First-principles data

DFT (PBEsol) gives TaZrC$_2$ [P4/mmm] a volume per atom of 12 Å^3/atom.
DFT (PBE) predicts that PdPt5GeSi5 [Pm] has an average Pd-site bond length (6 nearest neighbors) of 2.553 Å.
DFT (PBEsol) gives InAuNiZr$_2$ [Cmmm] (+2.4% [001]/[010] shear strain) a DOS within ~0.2 eV of E$_F$ of 0.583 states/eV per atom, an energy relative to the unstrained structure of 2.432 meV per atom and a shearing stress of 1.768 GPa.
SevenNet-0 (machine-learned potential) gives SrNbSbS6 [P312] an E$_f$ of -0.8 eV/atom.
rev-vdW-DF2 predicts that Zn2SeTe [P-4m2] has a calculated E$_g$ (direct) of 0.695 eV. Measurements on ZnSe0.5Te0.5 (alloy, F-43m) find a band gap of 2.12 eV.
DFT (PBEsol) predicts that AgLiSe [F$\bar{4}$3m] has a mass density of 5.546 g/cm³, a mean nearest-neighbour distance of 2.661 Å, a cell parameter a of 6.145 Å and an average Se-site bond length (8 nearest neighbors) of 2.661 Å.
SevenNet-l3i5 (machine-learned potential) gives MgCO$_3$ [Pnma] a volume per atom of 10 Å^3/atom. In experiments on MgCO3 (R-3c), the volume is 9.32 Å³/atom (diffraction).
rev-vdW-DF2 predicts that Sn$_4$S$_3$Se$_5$ [Cm] (-4.5% isotropic strain within the (010) plane) has a longest S bond length in the first coordination shell of 2.657 Å and an out-of-plane strain normal to (010) of 2.660 %.
HSE06@PBE predicts that ferroelectric NbLiO$_3$ (under uniaxial strain of +1.6% in the [0001] direction) has a calculated E$_{gap}$ of 5.4 eV. In the lab, unstrained NbLiO3 (trigonal, R3c) shows a band gap of 4.2 eV (single crystal).
HSE03 gives Ge3Si3N8 [Pm] a calculated E$_g$ (direct) of 4.523 eV.
MACE-MPA-0 (machine-learned potential) predicts that Cu$_3$Sn$_5$O$_8$ [P4mm] (remark: doubtful: it includes the strain energy of another functional's geometry) has an E$_f$ of -1.1 eV/atom.
DFT (PBEsol) gives Mo$_3$Nb$_3$C$_4$ [P4mm] (+1.6% isotropic strain within the (001) plane) a calculated E$_{gap}$ of 0.0 eV.
PBE+D3(BJ) gives PdPtS2 [C2/m] a mass density of 8.885 g/cm³, a mean nearest-neighbour distance of 2.304 Å, a cell parameter a of 12.47 Å, a unit-cell parameter b of 3.581 Å, a lattice parameter c of 6.201 Å and a cell angle beta (conventional cell) of 99.24 deg.
MACE-MPA-0+D3(BJ) (machine-learned potential) predicts that ZrHfO$_4$ [Cmmm] has a volume per atom of 13 Å^3/atom.
PBE+D3(BJ) predicts that Mo$_2$SSe$_3$ [P3m1] (-0.75% isotropic strain within the (0001) plane) has a volume per atom of 19 Å^3/atom.
DFT (r2SCAN) predicts that Pd$_2$Ni$_2$Co [R3m] (in the CoNi$_2$Cu$_2$ lattice) has a magnetic moment per atom of 0.8 μ_B/atom.
RPBE predicts that Co$_3$TaLi$_4$O$_8$ [R$\bar{3}$m] (-4.5% axial strain along [0001] at fixed cross-section) has a magnetic moment per atom of 0.6 μ_B/atom.
DFT (LDA) gives PtTiSe$_4$ [P$\bar{3}$m1] (-2% isotropic strain within the (0001) plane) a DOS within ~0.2 eV of E$_F$ of 0.280 states/eV per atom.
Stillinger-Weber (force field) gives Zn$_2$Cd$_2$HgS$_5$ [R3m] (+3% isotropic strain within the (0001) plane) an energy relative to the unstrained structure of 17.92 meV per atom and an average in-plane stress (σ$_{xx}$ + σ$_{yy}$)/2 (tensile > 0) of 4.093 GPa.
PET-MAD-S 1.6 (machine-learned potential) predicts that InCuAgIr [Pmmm] (-1.5% isotropic strain within the (001) plane) has a volume per atom of 15 Å^3/atom.
DFT (PBE) gives Ge$_3$Sn$_3$N$_8$ [Pm] (under uniaxial strain of -2% in the [001] direction) an electron band mass of 0.15 m0.
PW91 predicts that cubic SrMoO3 [Pm-3m] has a calculated E$_{gap}$ of 0.0 eV.
DFT (PBE) gives WHfN$_2$ [P$\bar{6}$m2] a bulk modulus of 287 GPa.
WC gives cubic GeTe [Fm-3m] a volume per atom of 26 Å^3/atom. As measured, it has a volume of 26.81 Å³/atom (diffraction).
DFT (LDA) gives HgCdCl$_4$ [C2/m] an electron band mass of 0.32 m0.
RPBE gives CuBe$_2$ [Fd$\bar{3}$m] a volume per atom of 9 Å^3/atom.
PET-MAD-S 1.6 (machine-learned potential) predicts that YAlO3 [R-3c] (+0.5% biaxial strain in the (0001) plane) (remark: without LO-TO splitting) has an ω$_{max}$(Γ) of 765 cm⁻¹.
DFT (LDA) gives CuZnCr4O8 [I-4m2] (+3.6% biaxial strain in the (100) plane) a DOS within ~0.4 eV of E$_F$ of 0.364 states/eV per atom, an electron spin polarization in an energy window around E$_F$ of -13.45 % and a maximum local spin moment of 2.575 μ_B.
DFT (PBE) predicts that fluorite HfH2 [Fm-3m] has a volume per atom of 9 Å^3/atom. Measurements on HfH2 (I4/mmm) find a volume of 8.79 Å³/atom (diffraction).
DFT (PBEsol) predicts that willemite-II Si3N4 [I-43d] has a volume per atom of 10 Å^3/atom. In the lab, Si3N4 (P63/m) shows a volume of 10.39 Å³/atom (200 K, diffraction).
DFT (PBE) predicts that cubic WO$_3$ (under uniaxial strain of -2.4% in the [111] direction) has a calculated E$_{gap}$ of 0.6 eV. In experiments on unstrained WO3 (phase not stated), the band gap is 2.8 eV (orthorhombic).
HSE06@PBE gives Ruddlesden–Popper Nb$_2$SrLi$_2$O$_7$ [I4/mmm] (ε$_{biax}$ = +2% in the (001) plane, all other strains zero) a calculated E$_{gap}$ of 3.5 eV.